Simulation summary

formula, symmetry, case, theory, remark, atomic volume [A^3/atom], observed
Ti5Cu6Al, "Immm, #71", -0.8% isotropic strain within the (010) plane, r2SCAN meta-GGA, -, 14.0, -
CdPb3S3Se, "R3m, #160", -, DFT (PBEsol), -, 24.7, -
Ga5Al2P3Sb4, "R3m, #160", +2% isotropic strain within the (0001) plane, MACE-MPA-0 (machine-learned potential), -, 26.4, -
CsLiWO4, "I-4, #82", -, HSE06 hybrid DFT, -, 22.3, -
Mo2RuNiSi2, "F-43m, #216", -, MACE-MPA-0 (machine-learned potential), -, 15.6, -
PbZnSe2, "C2/m, #12", -, DFT (PBEsol), -, 23.3, -
Sc3FeSn, "Pm-3m, #221", -, PET-OMat-S (machine-learned potential), -, 22.0, -
Fe2B3, "Cmcm, #63", -, HSE06 hybrid DFT, doubtful, 8.4, -
C7H5AtO2, "P2_1, #4", -, rVV10, -, 12.0, -
TiAl6, "C2/m, #12", -, BEEF-vdW, -, 16.4, -
monoclinic Ag2CO3, -, +1.5% uniaxial strain parallel to [100], PET-MAD-S 1.6 (machine-learned potential), -, 12.6, unstrained Ag2CO3 (P21/m): volume 12.57 Å³/atom (diffraction)
SeS2, Pa-3, -, PBEsol+D3(BJ), -, 18.7, -
LiF2H, "R-3m, #166", +4.5% isotropic strain within the (11-20) plane, DFT-LDA, -, 8.5, -
Ga8Se5S3, "P3m1, #156", -, rev-vdW-DF2, -, 23.7, -
Mg4Sn3S7, "Imm2, #44", at a pressure of 2 GPa, DFT (PBEsol), -, 19.9, -
ZrAu3, "Pmmn, #59", +1.5% isotropic strain within the (010) plane, EAM (force field), doubtful: it relaxed to a cell whose proportions differ from the given one's by over 8%, 19.4, -
Ni7Pd2, P-62m, -, DFT (PBEsol), -, 11.6, -
C3H6N8O6, "P-1, #2", at a pressure of 2 GPa, HSE06+D3(BJ), -, 9.0, "C3H6N8O6 (P-1) at ambient pressure: volume 10.13 Å³/atom (298 K, diffraction)"
Co4Ni3Pd, "P-6m2, #187", -, OFR2, -, 11.0, -
Cu3NbSe4, I-42m, -, vdW-DF2, -, 24.7, -
Pd5AgP, "P4/mmm, #123", -, PET-OMat-S (machine-learned potential), -, 15.6, -
SrPtCl6, "R-3m, #166", -, rVV10, -, 25.5, -
Mg3Hg2STe4, "R3m, #160", -, WC, -, 32.1, -
NbMnFe, "Imma, #74", -1% uniaxial strain parallel to [100], PET-OMat-S (machine-learned potential), -, 13.0, -